| Compound | Space group | Case | expt. | Functional | Remark | Computed electronic band gap [eV] |
|---|---|---|---|---|---|---|
| Sn4SeSTe2 | No. 10 | - | - | WC | - | 0.0 |
| Hg3ZnSe2TeS | No. 6 | ε_biax = +1% in the (001) plane | - | PBE | - | 0.0 |
| InAlN2 | P3m1 | -0.75% biaxial strain in the (0001) plane | Al0.5In0.5N (alloy, wurtzite, P63mc): optical gap 2.56 eV (film, sputtered on sapphire, degenerate n-type 10^20-10^21 cm-3, Burstein-Moss shifted) | HSE06@PBE | - | 2.1 |
| Si2As3PO14 | No. 1 | ε_biax = +1% in the (001) plane | - | HSE06@PBE | - | 4.6 |
| KCdSb | P63mc | on the lattice of KZnSb | - | r2SCAN+rVV10 | doubtful: so small a gap may close between the k-points | 0.0 |
| beta-Si3N4 | - | initial space group P63/m | Si3N4 (amorphous): band gap 5.0 eV (approximate value) | HSE03 | - | 5.5 |
| AlSc4N5 | No. 166 | ε_biax = -1% in the (0001) plane | - | PBEsol | doubtful: the gap is so narrow that the bands may be crossed or inverted | 0.1 |
| Sc3Ga2AlN6 | No. 156 | ε_biax = +3% in the (0001) plane | - | rSCAN | - | 2.5 |
| TiPb2S6 | P-3m1 | - | - | PBE0 | doubtful: the step to a band edge, which was taken from another method's bands, may not hold here | 1.3 |
| WNbS2Se2 | No. 156 | ε_biax = +1.5% in the (0001) plane | - | PBE+D3(BJ) | - | 0.0 |
| BiSbS3 | No. 5 | ε_biax = +3% in the (001) plane | - | PBEsol | - | 0.9 |
| wurtzite BeTe | No. 186 | (0001) plane strained biaxially by +1.5%, remaining dimensions unchanged | unstrained BeTe (zinc blende, F-43m): band gap 2.8 eV (300 K, indirect, optical reflection) | RPBE | - | 2.4 |
| MgCd2ZnS4 | P3m1 | P3m1 order with 10% unlike pairs | - | PBE | - | 1.4 |
| Li5TaO5 | No. 12 | under uniaxial strain of +1.6% in the [100] direction | - | GW (G₀W₀@PBE) | - | 5.7 |
| In2GaPAs2 | No. 8 | ε_biax = +2% in the (001) plane | - | r2SCAN+D4 | - | 0.4 |
| Cu7Al | R-3m | -2.4% biaxial strain in the (11-20) plane, other dimensions held | - | PBEsol | - | 0.0 |
| wurtzite-derived ZnSiN2 | - | - | - | HSE06@PBE | - | 4.7 |
| Co2Ni2SiGe3 | No. 6 | under uniaxial strain of -1% in the [010] direction | - | PBE | - | 0.0 |
| GaN | - | under uniaxial strain of -1.2% in the [1-100] direction | unstrained GaN (P63mc): band gap 3.39 eV (bulk) | GW (G₀W₀@PBEsol) | - | 3.1 |
| MgZn2O3 | No. 146 | external pressure of 5 GPa | MgZn2O3 (alloy, P63mc): band gap 3.99 eV (film, optical transmission) | HSE06@PBE | - | 3.4 |
| BP | - | sheet | - | LDA | - | 0.8 |
| WMoS2Se2 | No. 156 | - | WMoS2Se2 (alloy, P63/mmc): optical gap 1.74 eV (nanostructure, UV-Vis absorbance) | LDA | - | 0.7 |
| Ruddlesden-Popper Ba2ZrO4 | I4/mmm | - | - | PW91 | - | 3.0 |
| KF | No. 225 | external pressure of 5 GPa | KF (rocksalt, Fm-3m) at ambient pressure: band gap 10.7 eV | PBE | - | 6.9 |